Computed values

Crystal, Symmetry, experimental value, Method, Remark, Volume per atom [A^3/atom]
Fe2Ni3Pt2, "C2/m, no. 12", -, MACE-MPA-0 (machine-learned potential), -, 12.8
Cu2InSe2S, Cc, -, PBEsol, -, 21.3
InNY2, "Cmcm, no. 63", -, PBEsol, -, 19.8
Cd2Si, "Fm-3m, no. 225", -, SCAN, -, 21.7
Hf3Ti3CuTe2, P-62m, -, HSE06, -, 19.3
InPt5, "Cmmm, no. 65", -, PET-OMAD-S (machine-learned potential), -, 15.6
CoCs2FSSe, "P3m1, no. 156", -, r2SCAN, -, 23.3
Cs3La3S5Te, "Cm, no. 8", -, r2SCAN, -, 34.6
ZrSiO4, C2/c, ZrSiO4 (I41/amd): volume 10.90 Å³/atom (diffraction), rigid-ion Morse (force field), -, 9.9
Cd3MgSeTe5Zn2, "Cm, no. 8", -, MACE-MPA-0 (machine-learned potential), -, 33.0
AsCr2, "P4/nmm, no. 129", volume 13.64 Å³/atom (diffraction), PBEsol, doubtful, 12.7
distrontium iridium tetroxide, "I4/mmm, no. 139", Sr2IrO4 (I41/acd): volume 13.89 Å³/atom (diffraction), r2SCAN, -, 14.0
AgCuY3Zn, "I4/mmm, no. 139", -, HSEsol, -, 22.1
Cd4SiGe3P4As4, P1, -, PBEsol, -, 23.2
BeSeTe3Zn3, "Cm, no. 8", -, PBEsol, -, 25.0
In2Po5, "C2/m, no. 12", -, HSE06+D3, -, 37.3